Simulation summary

Ta2Ru4NiIr (space group P4/mmm) | r2SCAN | volume 14.2 A^3/atom
GaSeF (space group C2/m) | r²SCAN+D3(BJ) | volume 19.1 A^3/atom
GaIn₂Zn₂Ge (space group P1) | r2SCAN | volume 19.9 A^3/atom
VNb₃Te₈ (space group P6̄m2) | r²SCAN+rVV10 | volume 27.0 A^3/atom
AlIn₃P₃As (space group Pmm2) | PET-MAD-S 1.6 (machine-learned potential) | volume 25.0 A^3/atom
Zn₂SiO₄-II | PBEsol | volume 11.4 A^3/atom [lab value: Zn2SiO4 (R-3): volume 12.42 Å³/atom (diffraction)]
Al₄Ga₄P₅As₃ (space group Pmm2) | r2SCAN | volume 21.2 A^3/atom
Sn₂ZnCdK₄ (space group Cm) | PBEsol | volume 35.5 A^3/atom
ScLaCd₆ (space group P4/mmm), (001) plane strained biaxially by +1.6% | r2SCAN | volume 23.2 A^3/atom
La4BiS7 (space group P-4m2), at 2 GPa | PET-OMat-S (machine-learned potential) | volume 23.5 A^3/atom
Sc6In2N (space group Fm-3m) | TM | volume 20.0 A^3/atom
PdCaBN (space group P4/nmm), (110) plane strained biaxially by +2% | HSE06 | volume 14.0 A^3/atom
Ag₅Si (space group Amm2), +2% strain applied along the [100] axis | PBEsol | volume 16.4 A^3/atom
C16 CuAl₂, -2.25% strain applied along the [100] axis | r2SCAN | volume 14.3 A^3/atom [lab value: unstrained CuAl2 (I4/mcm): volume 14.96 Å³/atom (diffraction)]
AlSbSiS (space group P3m1) | LDA | volume 24.4 A^3/atom
C₁₀H₄N₂S₂ (space group P1̄), (010) plane strained biaxially by +1% | rVV10 | volume 12.5 A^3/atom [lab value: unstrained C10H4N2S2 (P-1): volume 12.78 Å³/atom (173 K, diffraction)]